First-principles data

Calculations on Fe16ZrHf3Sc4(1 3 1) surface [Cmm2, #35] with r2SCAN yield a surface energy of 2.41 J/m2.
With vdW-DF3-opt2, we obtain for Nb3Si2S6F6 [Cm, #8] an exfoliation energy of 8.3 meV/Å².
With r²SCAN+rVV10, we obtain for Mo15Sn2Bi3 [P4/mmm] a volume of 19.1 Å³/atom.
Calculations on Al4Zn7Cd3Se15 [Cm, #8] with r2SCAN yield a calculated band gap of 2.19 eV.
With HSE06, we obtain for CaSe [P63/mmc] a calculated band gap of 3.08 eV. When CaSe (NaCl type, Fm-3m) is measured, the band gap is 3.85 eV (single crystal, 2 K, indirect, X conduction band to Γ valence band).
Calculations on SnGdI8O23Cl [P1, #1] with r²SCAN+rVV10 yield a volume of 16.3 Å³/atom.
Calculations on LaNa3H2O2 [Pmma, #51] with an estimate of Ce³⁺'s light (PBEsol ΔSCF and a learned potential's force constants, scaled to measurement) yield an estimated energy of Ce³⁺'s 5d-4f emission of 1.97 eV.
Calculations on Y3CaSi8CN13 [P3, #143] with r2SCAN yield a density of 3.98 g/cm³, an energy above competing phases of 33 meV/atom and a cohesive energy of 6.09 eV/atom.
With r2SCAN, we obtain for the (210) surface of MgRuSb [F-43m] a surface energy of 0.83 J/m2.
Calculations on GeSi8 [P2_1/m, #11] with r²SCAN+rVV10 yield a density of 2.64 g/cm³, an energy above competing phases of 39 meV/atom and a cohesive energy of 4.69 eV/atom.
With r²SCAN+U, we obtain for MoLa2LiO6 [P2_1/c, #14] a volume of 12.6 Å³/atom. Experiment gives MoLa2LiO6 (P21/c) a volume of 12.54 Å³/atom (295 K, diffraction).
With r²SCAN+rVV10, we obtain for Ra3SiO [Pnma, #62] a shear modulus of 20 GPa and a Young's modulus of 51 GPa.